compound  space group  system  functional  remark  V/N [Å³ per atom]  observed
IrPdGeSi  Pm, monoclinic  -  SevenNet-0 (machine-learned potential)  -  15.7  -
β-Al₂Ca₃N₄  -  +1% [001] uniaxial strain  GGA-PBE  -  13.6  unstrained Al2Ca3N4 (C2/c): volume = 13.42 Å³/atom (293 K, diffraction)
Cu₂AgCo  Pmm2, orthorhombic  -1.6% [001] uniaxial strain  EAM (force field)  -  13.3  -
NiYC₂  Amm2, orthorhombic  (001)-plane biaxial strain: -1%  GGA-PBEsol  -  11.7  -
EuLaP₂O₈  I-4m2, tetragonal  -  PET-OMat-S (machine-learned potential)  -  13.7  -
AgAl  P-6m2  +0.8% biaxial strain in the (0001) plane  PW91  -  17.3  unstrained AgAl (R-3m): volume = 17.18 Å³/atom (diffraction)
Te  Pm-3m, cubic  -  GGA-PBEsol  -  31.2  Te (P3121): volume = 34.00 Å³/atom (diffraction)
BiVO4  P-4m2  at 20 GPa  MACE-MPA-0 (machine-learned potential)  -  10.6  BiVO4 (Pbcn) at ambient pressure: volume = 13.51 Å³/atom (diffraction)
Pd₃Cu₃Sb₂  I-4m2, tetragonal  -  MACE-MPA-0 (machine-learned potential)  -  15.7  -
Pb₅Sn₂Si  P3m1, trigonal  -  GGA-PBEsol  -  36.5  -
InAlN2  P3m1  -2% biaxial strain in the (11-20) plane  GGA-PBEsol  -  12.6  -
CsCl-type AlFe  -  (001)-plane biaxial strain: +0.8%  PET-OMat-S (machine-learned potential)  -  11.9  unstrained AlFe (Pm-3m): volume = 12.32 Å³/atom (diffraction)
LiICl₂  R-3m, rhombohedral  at 4.5 GPa  PET-OMat-S+D3(BJ) (machine-learned potential)  -  24.2  -
W2TeO9  Cmmm  -  PET-OMAD-S (machine-learned potential)  -  15.2  -
CoAg2Cu  Pmm2  +3% biaxial strain in the (001) plane  GGA-PBEsol  -  14.4  -
Pb₂CGe  R3m, rhombohedral  -  GGA-PBEsol  -  21.2  -
Al3PAs2  Imm2  +1% uniaxial strain along [100]  GFN1-xTB (tight binding)  -  21.6  -
Mn₃Cr₃As₂  C2, monoclinic  -  GGA-PBE  -  12.7  -
CaAg₄SrO₄  C2, monoclinic  -  GGA-PBEsol  doubtful: it relaxed to a cell whose proportions differ from the given one's by over 8%  16.1  -
In3GaP4  P-4m2  +0.8% biaxial strain in the (001) plane  MACE-MPA-0+D3(BJ) (machine-learned potential)  -  24.7  -
NbTaN₂  P-6, hexagonal  -3% [0001] uniaxial strain  PET-OMAD-S (machine-learned potential)  -  11.1  -
Hg₃SO₆  P3₁21, trigonal  (0001)-plane biaxial strain: -1.2%  rev-vdW-DF2  -  14.8  unstrained Hg3SO6 (P31): volume = 14.37 Å³/atom (diffraction)
LiAg₃S₂  Ibam, orthorhombic  +1.5% [100] uniaxial strain  GGA-PBEsol  -  20.8  -
CoTe  P63/mmc  -  GGA-PBE  -  17.5  -
Pb₄HgCo  I422, tetragonal  -  SevenNet-0 (machine-learned potential)  -  25.9  -
Sn₃C₂Ge  I-4m2, tetragonal  -  GGA-PBE  -  20.9  -
Ru₃WO₈  Cmmm, orthorhombic  -  GGA-PBE  -  10.9  -
β-CsCl  -  at 3 GPa  PET-OMAD-S (machine-learned potential)  -  35.4  CsCl (Fm-3m) at ambient pressure: volume = 43.24 Å³/atom (diffraction)
Ir₂CoGeSi₄  Pm, monoclinic  at 12 GPa  PET-OMat-S (machine-learned potential)  -  13.6  -
NaCl-type AgCl  -  -  GGA-PBEsol  -  20.2  volume = 21.33 Å³/atom (diffraction)
NbS₂Cl₂  C2/m, monoclinic  -0.8% [100] uniaxial strain  LDA  -  20.0  unstrained NbS2Cl2 (C2/m): volume = 21.90 Å³/atom (diffraction)
Rb2MnV2O7  P-421m  -  PBE+U  -  19.3  -